Simulation summary

Formula	Space group	Functional	Result	experiment
L12 Ni3Fe	Pm-3m	PBEsol	density of electronic states g(E) within roughly 0.4 eV on either side of the Fermi level 0.869 states/eV per atom; spin polarisation of the electronic states near the Fermi level -59.85 %; largest local spin magnetic moment μ_spin 2.832 μ_B	ordered moment = 2.75 μB (for Fe, neutron diffraction)
γ-tin nitride	-	PET-MAD-S 1.6 (machine-learned potential)	volume per atom 13.2 Å^3/atom	-